With PBEsol+D3(BJ), we obtain for Si2N2O (Cmc21) (+3.38% shear strain between [001] and [100]) a calculated smallest direct gap of 5.016 eV.
With DFT-r2SCAN, we obtain for Fe9Ge (C2/m) (5 GPa) a distance from iron to the furthest atom in its first coordination sphere of 2.944 Å and a change in cell volume of -2.667 %.
With DFT-HSE06, we obtain for Cu2SiO4 (I-42d) (+0.8% biaxial strain in the (001) plane) a maximum atom-resolved spin moment of 0.806 μ_B, a strain energy E_s of 0.824 meV/atom and a half-trace of the in-plane stress tensor (compression negative) of 1.504 GPa.
With optB88-vdW, we obtain for CdI2-type silicon disulfide (remark: without LO-TO splitting) a highest phonon wavenumber at q = 0 (without LO–TO splitting) of 548 1/cm. In experiments on SiS2 (bulk chain structure of edge-sharing tetrahedra, Ibam), the highest zone-centre phonon is 630 cm⁻¹ (Raman).
With PBEsol+SOC, we obtain for Mn3Pt (Pm-3m) (+3% equibiaxial strain in (110), other strain components zero) (remark: doubtful) a magnetization M of 0.53 μB per atom.
With rigid-ion Morse (force field), we obtain for ordered Ba2Si0.5Ge0.5O4 (Pmn21) (16 GPa) a volume per atom of 14.3 Å³ per atom.
Calculations on Al4BInP6 (P3m1) with DFT-r2SCAN yield a lowest optical phonon frequency at Γ (imaginary shown as negative) of 49.72 1/cm.
Calculations on Ir (R-3m) with rev-vdW-DF2 yield a lowest optical phonon frequency at Γ (imaginary shown as negative) of 100.0 1/cm.
Calculations on AuCoSr4 (P4/mmm) with DFT-HSE06 (remark: doubtful) yield a volume per atom of 39.9 Å³ per atom.
Calculations on H6IrPbRb (P3m1) with mBJ yield a m_e* of 0.89 m0.
Calculations on Ag3AuSeTe (Cm) with r²SCAN+D3(BJ) yield a crystal density of 8.077 g/cm3, a mean NN distance of 2.558 Å, an a-axis lattice constant of 8.016 Å, a length of lattice vector b of 8.295 Å, a cell parameter along the c axis of 4.513 Å and an interaxial angle β in the conventional cell of 94.91 degrees.
Calculations on CsKTe (F-43m) with MACE-MPA-0+D3(BJ) (machine-learned potential) yield a lowest optical phonon frequency at Γ (imaginary shown as negative) of 78.05 1/cm.
Calculations on Nb2Ni (I4/mcm) (+2.4% equibiaxial strain in (100), other strain components zero) with WC yield a N(E) within ~0.2 eV of E_F of 1.243 states/eV per atom.
Calculations on full-Heusler Fe2GaV with DFT-PBEsol (remark: without LO-TO splitting) yield a highest phonon wavenumber at q = 0 (without LO–TO splitting) of 306 1/cm.
Calculations on MgS6Sr5 (C2/m) (uniaxial strain ∥ [010]: +1.2%) with OFR2 yield a calculated smallest direct gap of 3.111 eV.
Calculations on PS2ScSe2 (C2) with WC yield a calculated smallest direct gap of 0.816 eV.
Calculations on Au2GaMg (P4/mmm) with DFT-HSE06 (remark: without LO-TO splitting) yield a highest phonon wavenumber at q = 0 (without LO–TO splitting) of 229 1/cm.
With DFT-r2SCAN, we obtain for Ag3BaY2 (P4/mmm) a N(E) within ~0.2 eV of E_F of 0.666 states/eV per atom, a direction-averaged Drude plasma frequency of 4.285 eV, a free-carrier plasma energy in the ab plane of 4.934 eV, an ω_p ∥ c of 2.531 eV, an orientation-averaged ρλ product of 14.81 10⁻¹⁶ Ω m² and an in-plane ρ_0 × λ (⊥ c) of 11.53 10⁻¹⁶ Ω m².
With r²SCAN+D3(BJ), we obtain for CaTe3 (Aea2) (remark: doubtful: it includes the strain energy of another functional's geometry) an E_form of -0.80 eV atom⁻¹.
Calculations on Be2Zn2STe3 (Pm) with DFT-r2SCAN yield a hole conductivity effective mass (directional harmonic mean) of 0.305 m0.
Calculations on Pb4SSe3 (Pmmm) with DFT-HSE06 yield a calculated energy band gap of 0.72 eV.
With r²SCAN+D3(BJ)-ATM, we obtain for GeKO5Ta (C2/c) a hole conductivity effective mass (directional harmonic mean) of 2.467 m0.
Calculations on Pb4CGe3 (P3m1) with DFT (LDA) yield a volume per atom of 25.7 Å³ per atom.
Calculations on ordered Be2Ge0.5Sn0.5 (R-3m) with DFT-PBEsol yield a N(E) within ~0.2 eV of E_F of 0.155 states/eV per atom, an arithmetic mean of the Voigt and Reuss shear moduli of 17.91 GPa, a polycrystalline Young's modulus (Hill) of 50.23 GPa, an elastic stiffness coefficient c11 of 128.7 GPa, an elastic stiffness coefficient c12 of 53.24 GPa and an elastic stiffness coefficient c13 of 70.28 GPa.